{"formula": "rhombohedral SrYAlGa3", "sg": "R3m", "xc": "PBEsol", "vL (polycrystal) [km/s]": 4.713, "polycrystalline transverse sound velocity [km/s]": 2.803, "θD^el [K]": 338.2}
{"formula": "Mg6SSe2Te3", "sg": "Pm", "xc": "HSE06", "theoretical lowest direct band-gap energy E_dir [eV]": 2.848}
{"formula": "rhombohedral Ga6AlP3Sb4", "sg": "R3m", "xc": "PBEsol", "remark": "without LO-TO splitting", "highest phonon wavenumber at q = 0 (without LO–TO splitting) [cm-1]": 352}
{"formula": "monoclinic stannous selenide", "sg": "P21/m", "xc": "LDA", "remark": "doubtful", "cell volume per atom [A^3/atom]": 24.8, "experiment": "SnSe (Fm-3m): volume = 27.27 Å³/atom (diffraction)"}
{"formula": "trigonal CaEr2S3", "sg": "P-3m1", "xc": "PBEsol", "formation enthalpy [eV per atom]": -2.24}
{"formula": "MgZnSe2", "sg": "Pmma", "xc": "MS2", "remark": "doubtful: it includes the strain energy of another functional's geometry", "formation enthalpy [eV per atom]": -0.91}
{"formula": "pyroxene-type BiGaO3", "case": "uniaxial strain ∥ [001]: -1.2%", "xc": "DD-r2SCANH", "theoretical lowest direct band-gap energy E_dir [eV]": 3.880}
{"formula": "monoclinic MgGa2Se2Te2", "sg": "C2", "xc": "LDA", "formation enthalpy [eV per atom]": -0.60}
{"formula": "monoclinic trihafnium tetranitride", "sg": "C2/m", "xc": "r²SCAN", "θD^el [K]": 493.8}
{"formula": "rhombohedral Sr2PtAu3", "sg": "R-3m", "xc": "MACE-MPA-0 (machine-learned potential)", "cell volume per atom [A^3/atom]": 22.5}
{"formula": "rhombohedral Cd2HgZnSe4", "sg": "R3m", "xc": "r2SCAN+SOC", "remark": "doubtful: it includes the strain energy of another functional's geometry", "formation enthalpy [eV per atom]": -0.64}
{"formula": "cubic Be4SeO7", "sg": "F-43m", "case": "at the lattice parameters of Be4TeO7", "xc": "GW (G₀W₀@HSE06)", "theoretical band-gap energy [eV]": 2.71}
{"formula": "PdP2O6", "sg": "Pmna", "case": "-1.5% uniaxial strain along [100]", "xc": "HSE06", "theoretical lowest direct band-gap energy E_dir [eV]": 4.133, "E_strained − E_unstrained [meV/atom]": 1.190, "uniaxial stress (+ tensile, − compressive) [GPa]": -1.739}
{"formula": "tetragonal Mg2TeF2", "sg": "I4/mmm", "xc": "PET-MAD-S 1.6 (machine-learned potential)", "Voigt–Reuss–Hill shear modulus [GPa]": 28.74, "VRH Young's modulus [GPa]": 75.42, "c11 [GPa]": 172.5, "c12 [GPa]": 23.63, "c13 [GPa]": 18.33, "c33 [GPa]": 140.4}
{"formula": "rhombohedral Ge3C", "sg": "R-3m", "xc": "PBEsol", "cell volume per atom [A^3/atom]": 17.2}
{"formula": "rhombohedral Na7TaO6", "sg": "R3", "xc": "r²SCAN", "crystallographic density Dx [g/cm³]": 4.020, "mean nearest-neighbour (NN) spacing [Å]": 2.148, "lattice parameter a [Å]": 6.393, "unit cell dimension c [Å]": 15.33, "average first-shell bond length around the Na site [Å]": 2.312}